{"formula": "BiLu5Te4", "sg": "Immm", "xc": "DFT (PBEsol)", "remark": "without LO-TO splitting", "top optical phonon [cm⁻¹]": 150}
{"formula": "NbRe2S4Se2", "sg": "P3m1", "xc": "vdW-DF3-opt2", "density of states within about 0.2 eV of the Fermi level [states/eV per atom]": 0.748}
{"formula": "cobalt pernitride (CoN2)", "sg": "Pnnm", "xc": "HSE12", "net moment [μB per atom]": 0.2}
{"formula": "CoFeNd2O6", "sg": "P4/mmm", "xc": "DFT (PBEsol)", "net moment [μB per atom]": 1.0}
{"formula": "AsC2OZr4", "sg": "R-3m", "xc": "SevenNet-l3i5 (machine-learned potential)", "elastic constant C44 [GPa]": 67.17, "Poisson's ratio (Hill average)": 0.342, "longitudinal speed of sound in a polycrystal [km/s]": 6.459, "transverse speed of sound in a polycrystal [km/s]": 3.165, "elastic Debye temperature [K]": 430.9}
{"formula": "Fe17La2", "sg": "R-3m", "case": "+1% (0001) biaxial strain", "xc": "MACE-MPA-0 (machine-learned potential)", "energy relative to the unstrained cell [meV/atom]": 1.780, "mean in-plane stress, positive in tension [GPa]": 1.983}
{"formula": "Na5O4PTe", "sg": "P4/nmm", "xc": "HSEsol+SOC", "volume [Å³ per atom]": 19}
{"formula": "CdFe6Ga", "sg": "P4/mmm", "xc": "r2SCAN+SOC", "density of states within about 0.2 eV of the Fermi level [states/eV per atom]": 0.629, "largest spin moment on one atom [μB]": 2.763, "largest orbital moment on one atom, in size [μB]": 0.052}
{"formula": "BCMg4", "sg": "P3m1", "xc": "DFT (PBEsol)", "theoretical band gap [eV]": 0.0}
{"formula": "C12H12Te4", "sg": "C2/m", "case": "pressurized to 4.5 GPa", "xc": "DFT-LDA", "theoretical smallest direct gap [eV]": 0.449}
{"formula": "Cu2Li2Pd", "sg": "R-3m", "case": "in the PdCu2Zn2 lattice", "xc": "HSE03", "density of states within about 0.2 eV of the Fermi level [states/eV per atom]": 0.211}
{"formula": "AgO8S2Y", "sg": "C2/m", "xc": "revTPSS", "remark": "doubtful: it includes the strain energy of another functional's geometry", "energy of formation [eV per atom]": -1.7}
{"formula": "C10H24N2NiO6", "sg": "C2", "case": "pressurized to 4 GPa", "xc": "rVV10", "net moment [μB per atom]": 0.0}
{"formula": "Cr3Te4", "sg": "R-3", "xc": "SevenNet-0 (machine-learned potential)", "shear modulus (Hill average) [GPa]": 12.54, "Young's modulus (Hill average) [GPa]": 31.06, "elastic constant C11 [GPa]": 36.92, "elastic constant C12 [GPa]": 6.61, "elastic constant C13 [GPa]": 15.10, "elastic constant C33 [GPa]": 31.17}
{"formula": "tantalum carbide (TaC)", "sg": "P6_3/mmc", "xc": "DFT (PBEsol)", "volume [Å³ per atom]": 13, "experiment": "TaC (Fm-3m): volume = 11.04 Å³/atom (diffraction)"}
{"formula": "P4Pt4Zr3", "sg": "I-42m", "xc": "hybrid DFT (HSE06)", "mean electron mass [electron masses]": 0.37}